Computed values

According to r²SCAN+rVV10, rhombohedral NbTeI [No. 160] has a volume per atom of 29.1 Å3/atom.
At the r²SCAN level, β-KSiH₃ [No. 62] shows a volume per atom of 16.0 Å3/atom. As measured, it has a volume of 16.26 Å³/atom (diffraction).
According to r²SCAN, CaSn2N2 [R-3m] has a volume per atom of 18.9 Å3/atom.
According to HSEsol, orthorhombic Al₂GaN₃ [No. 58] has a volume per atom of 10.7 Å3/atom.
According to r²SCAN, trigonal CrInTe₂ [No. 164] has a volume per atom of 28.1 Å3/atom.
At the HSE level, BeAl2GeN4 [Pmn21] shows a volume per atom of 9.8 Å3/atom.
At the r²SCAN level, Co3PtH2 [R-3m] shows a volume per atom of 8.7 Å3/atom.
According to r²SCAN+rVV10, CdAl2SiN4 [Pmn21] has a volume per atom of 11.1 Å3/atom.
According to r²SCAN, hexagonal AlV₃C₂ [No. 194] has a volume per atom of 10.9 Å3/atom.
At the r²SCAN+D4 level, trigonal CdSiTe₃ [No. 162] shows a volume per atom of 30.4 Å3/atom.
At the r²SCAN level, triclinic WO₃ shows a volume per atom of 13.4 Å3/atom. Experiment gives it a volume of 13.19 Å³/atom (diffraction).
According to r²SCAN+U, LiW3O5N [Cmc21] has a volume per atom of 11.4 Å3/atom.
At the r²SCAN+rVV10 level, triclinic In₂TeO₅ [No. 2] shows a volume per atom of 15.1 Å3/atom.
According to DFT-LDA, trigonal Ir₃Rh₂AgSb₄Te₂Se₆ [No. 147] has a volume per atom of 20.1 Å3/atom.
At the r²SCAN level, LuTh2H6 [I4/mmm] shows a volume per atom of 12.6 Å3/atom.
At the r²SCAN+U level, monoclinic NiLiAsO₄ [No. 13] shows a volume per atom of 9.5 Å3/atom.